Computed values

| compound | space group | system | method | remark | result | experiment |
|---|---|---|---|---|---|---|
| AlB2-type TaB2 | P6/mmm, #191 | - | DFT-PBEsol | doubtful | elastic Debye temperature 655.7 K | Debye temperature 545 K |
| CrFe5Tl2 | I4/mmm | - | PET-OMat-S (machine-learned potential) | - | elastic constant C44 54.33 GPa; Poisson's ratio (Hill average) 0.333; longitudinal speed of sound in a polycrystal 3.640 km/s; transverse speed of sound in a polycrystal 1.821 km/s; elastic Debye temperature 247.8 K | - |
| monoclinic Cu2Ni3Sn2 | C2/m, #12 | - | PET-OMat-S (machine-learned potential) | - | formation energy 0.1 eV/atom | - |
| Nb5Cu2 | I4/mmm | - | DFT-r2SCAN | - | density of states within about 0.2 eV of the Fermi level 0.912 states/eV per atom | - |
| tetragonal Ti3MoRu3Co | P4mm, #99 | - | DFT (LDA) | - | density of states within about 0.2 eV of the Fermi level 0.710 states/eV per atom; spin polarisation near the Fermi level -13.39 %; largest spin moment on one atom 0.626 μB | - |
| tetragonal CrSn2O6 | P42/mnm, #136 | -0.8% axial strain in the [110] direction | DFT-r2SCAN | - | volume 11 Å³/atom | - |
| MoO3-II | P21/m | -0.5% biaxial strain in the (001) plane | DFT (LDA) | - | volume 12 Å³/atom | unstrained MoO3 (Pnma): volume 12.69 Å³/atom (diffraction) |
| monoclinic VMo3S7Se | Cm, #8 | -3% axial strain in the [001] direction | rVV10 | - | volume 18 Å³/atom | - |
| In3Te4 | R-3m | -1.5% uniaxial strain along [0001] | DFT-r2SCAN | - | density of states within about 0.2 eV of the Fermi level 0.196 states/eV per atom | - |
| monoclinic Ag2HgSiSTe3 | Cm, #8 | - | MVS | - | hole mass (harmonic mean over directions) 0.351 m_e | - |
| rhombohedral TiWCo9Cu | R3m, #160 | +1.5% axial strain in the [1-100] direction | PET-OMat-S (machine-learned potential) | - | volume 12 Å³/atom | - |
| monoclinic SiH4 | C2/c, #15 | - | rev-vdW-DF2 | - | calculated band gap 5.9 eV | - |
| rhombohedral TiS2 | R-3m, #166 | under an applied pressure of 3 GPa | HSE06+D3(BJ) | doubtful | calculated smallest direct gap 1.156 eV | - |
| BeHg2SSe2 | Imm2 | - | LMBJ | - | calculated smallest direct gap 0.854 eV | - |
| Ba2InGaO5 | Cm | +1% biaxial strain in the (001) plane | DFT-r2SCAN | - | calculated band gap 2.4 eV | - |
| rhombohedral Ti7Sn4 | R-3m, #166 | - | MACE-MPA-0 (machine-learned potential) | - | bulk modulus 103 GPa | - |
| monoclinic ordered In0.6Al0.3Ga0.1P | Pm, #6 | (100) plane strained biaxially by -3% | DFT-HSE06 | - | calculated band gap 1.7 eV | - |
| triclinic MgAg2SiTe3S | P1, #1 | - | TASK | - | calculated band gap 2.1 eV | - |
| SrIrNi | Imma | -1.6% uniaxial strain along [100] | DFT (LDA) | - | density of states within about 0.2 eV of the Fermi level 0.703 states/eV per atom | - |
| rhombohedral Zn3InAlS6 | R3, #146 | - | PET-OMat-S (machine-learned potential) | - | bulk modulus 43 GPa | - |
| FeCoNi5 | Imm2 | - | DFT-PBEsol | - | volume 10 Å³/atom | - |
| Si3O4 | P21/c | - | rVV10 | - | shear modulus (Hill average) 77.22 GPa; Young's modulus (Hill average) 174.3 GPa; Poisson's ratio (Hill average) 0.128 | - |
| Pd3Ge4 | C2/m | - | MACE-MPA-0 (machine-learned potential) | - | bulk modulus 106 GPa | - |
| tetragonal ordered CdSe0.75Te0.25 | P4/mmm, #123 | - | rev-vdW-DF2 | - | volume 24 Å³/atom | - |
| tetragonal Rb2TlAlCl6 | P4/mmm, #123 | - | DFT-r2SCAN | - | volume 32 Å³/atom | - |
| Ti2MnIr2CoAl2 | P-4m2 | - | DFT-r2SCAN | doubtful | density of states within about 0.2 eV of the Fermi level 0.363 states/eV per atom; largest spin moment on one atom 1.504 μB | - |
| tetragonal BaZnPb2 | I4/mmm, #139 | +1.5% strain along [110], no Poisson relaxation | MACE-MPA-0 (machine-learned potential) | - | energy relative to the unstrained cell 0.976 meV/atom; uniaxial stress, positive in tension 0.654 GPa | - |
| monoclinic Ca2N2Br | C2/c, #15 | - | DFT-r2SCAN | - | calculated band gap 0.0 eV | - |
| rhombohedral SrBiFeNbO6 | R3, #146 | (0001) plane strained biaxially by -2.25% | DFT-PBEsol | - | largest spin moment on one atom 3.481 μB; energy relative to the unstrained cell 9.381 meV/atom; mean in-plane stress, positive in tension -5.212 GPa | - |
| Cd3HgSe4 | Pmm2 | - | DFT-PBEsol | - | lattice constant a 4.321 Å; lattice constant b 8.636 Å; lattice constant c 6.094 Å; density 6.234 g/cm³; mean distance to the nearest neighbour 2.640 Å | - |
| monoclinic Fe2Co2Ni5 | C2/m, #12 | - | BEEF-vdW | - | density of states within about 0.2 eV of the Fermi level 0.975 states/eV per atom; spin polarisation near the Fermi level -69.58 %; largest spin moment on one atom 2.654 μB | - |
| tetragonal V4GaPb | P4/mmm, #123 | at the lattice parameters of V4GaGe | DFT-PBEsol | - | reflectance at 589 nm 49.07 %; refractive index at 589 nm 3.888; extinction coefficient at 589 nm 2.578; refractive index at 193 nm 1.589; extinction coefficient at 193 nm 2.238 | - |